Calculated properties

We ran a Pourbaix diagram (r2SCAN, with tabulated energies of ions and oxides) on La3SbO3 (space group C2/m) (pH: 7) and found that its driving force to decompose in water at pH 7 and 1.23 V is 1.93 eV per atom, its share of its atoms other than O and H that dissolve or leave as gas at pH 7 and 1.23 V is 100 % and its volume of the solids with oxygen that it turns into at pH 7 and 1.23 V, over its own is 0.0.
When SrZrGeO5 (space group C2/c) (pH: 7) is calculated with a Pourbaix diagram (r2SCAN+rVV10, with tabulated energies of ions and oxides), the driving force to decompose in water at pH 7 and 1.23 V is 0.13 eV per atom, the share of its atoms other than O and H that dissolve or leave as gas at pH 7 and 1.23 V is 33 % and the volume of the solids with oxygen that it turns into at pH 7 and 1.23 V, over its own is 0.6.
When GeO (germanous oxide) (space group P2_12_12_1) (pH: 7) is calculated with a Pourbaix diagram (r2SCAN, with tabulated energies of ions and oxides), the driving force to decompose in water at pH 7 and 1.23 V is 1.57 eV per atom, the share of its atoms other than O and H that dissolve or leave as gas at pH 7 and 1.23 V is 100 % and the volume of the solids with oxygen that it turns into at pH 7 and 1.23 V, over its own is 0.0.
When TiSi15S32 (space group I-4) (pH: 7) is calculated with a Pourbaix diagram (r2SCAN, with tabulated energies of ions and oxides), the driving force to decompose in water at pH 7 and 1.23 V is 6.49 eV per atom, the share of its atoms other than O and H that dissolve or leave as gas at pH 7 and 1.23 V is 98 % and the volume of the solids with oxygen that it turns into at pH 7 and 1.23 V, over its own is 0.0.
We ran a Pourbaix diagram (r2SCAN, with tabulated energies of ions and oxides) on TiGeO4 (space group Cmmm) (pH: 7) and found that its driving force to decompose in water at pH 7 and 1.23 V is 0.02 eV per atom, its share of its atoms other than O and H that dissolve or leave as gas at pH 7 and 1.23 V is 50 % and its volume of the solids with oxygen that it turns into at pH 7 and 1.23 V, over its own is 0.5.
We ran a Pourbaix diagram (r2SCAN, with tabulated energies of ions and oxides) on Mg8Sc15AlO32 (space group R-3m) (pH: 7) and found that its driving force to decompose in water at pH 7 and 1.23 V is 0.16 eV per atom, its share of its atoms other than O and H that dissolve or leave as gas at pH 7 and 1.23 V is 33 % and its volume of the solids with oxygen that it turns into at pH 7 and 1.23 V, over its own is 0.7.
We ran a Pourbaix diagram (r2SCAN+U, with tabulated energies of ions and oxides) on Sr16Ni15MnO48 (space group Cm) (pH: 7) and found that its driving force to decompose in water at pH 7 and 1.23 V is 0.25 eV per atom, its share of its atoms other than O and H that dissolve or leave as gas at pH 7 and 1.23 V is 97 % and its volume of the solids with oxygen that it turns into at pH 7 and 1.23 V, over its own is 0.0.
When double perovskite Ba2CaTeO6 (pH: 7) is calculated with a Pourbaix diagram (r2SCAN, with tabulated energies of ions and oxides), the driving force to decompose in water at pH 7 and 1.23 V is 0.15 eV per atom, the share of its atoms other than O and H that dissolve or leave as gas at pH 7 and 1.23 V is 100 % and the volume of the solids with oxygen that it turns into at pH 7 and 1.23 V, over its own is 0.0.
When Sc32IrSb31 (space group Im-3m) (pH: 7) is calculated with a Pourbaix diagram (r2SCAN, with tabulated energies of ions and oxides), the driving force to decompose in water at pH 7 and 1.23 V is 6.53 eV per atom, the share of its atoms other than O and H that dissolve or leave as gas at pH 7 and 1.23 V is 0.00 % and the volume of the solids with oxygen that it turns into at pH 7 and 1.23 V, over its own is 1.5.
When RuIr5 (space group Cmmm) (pH: 7) is calculated with a Pourbaix diagram (r2SCAN, with tabulated energies of ions and oxides), the driving force to decompose in water at pH 7 and 1.23 V is 2.08 eV per atom, the share of its atoms other than O and H that dissolve or leave as gas at pH 7 and 1.23 V is 0.00 % and the volume of the solids with oxygen that it turns into at pH 7 and 1.23 V, over its own is 2.3.
When HfO2 (space group Pca21) (pH: 7) is calculated with a Pourbaix diagram (r2SCAN, with tabulated energies of ions and oxides), the driving force to decompose in water at pH 7 and 1.23 V is 0.00 eV per atom, the share of its atoms other than O and H that dissolve or leave as gas at pH 7 and 1.23 V is 0.00 % and the volume of the solids with oxygen that it turns into at pH 7 and 1.23 V, over its own is 0.0.
We ran a Pourbaix diagram (r2SCAN, with tabulated energies of ions and oxides) on Y12Bi3SbO28 (space group C2/m) (pH: 7) and found that its driving force to decompose in water at pH 7 and 1.23 V is 0.09 eV per atom, its share of its atoms other than O and H that dissolve or leave as gas at pH 7 and 1.23 V is 75 % and its volume of the solids with oxygen that it turns into at pH 7 and 1.23 V, over its own is 0.3.
When HfPtAl (space group P-62c) (pH: 7) is calculated with a Pourbaix diagram (r2SCAN, with tabulated energies of ions and oxides), the driving force to decompose in water at pH 7 and 1.23 V is 5.70 eV per atom, the share of its atoms other than O and H that dissolve or leave as gas at pH 7 and 1.23 V is 0.00 % and the volume of the solids with oxygen that it turns into at pH 7 and 1.23 V, over its own is 2.2.
When CaGa2O4 (monocalcium gallate) (space group P2_1/c) (pH: 7) is calculated with a Pourbaix diagram (r2SCAN, with tabulated energies of ions and oxides), the driving force to decompose in water at pH 7 and 1.23 V is 0.16 eV per atom, the share of its atoms other than O and H that dissolve or leave as gas at pH 7 and 1.23 V is 33 % and the volume of the solids with oxygen that it turns into at pH 7 and 1.23 V, over its own is 0.6.
We ran a Pourbaix diagram (r2SCAN, with tabulated energies of ions and oxides) on MgZr2N (space group R-3m) (pH: 7) and found that its driving force to decompose in water at pH 7 and 1.23 V is 6.37 eV per atom, its share of its atoms other than O and H that dissolve or leave as gas at pH 7 and 1.23 V is 50 % and its volume of the solids with oxygen that it turns into at pH 7 and 1.23 V, over its own is 1.0.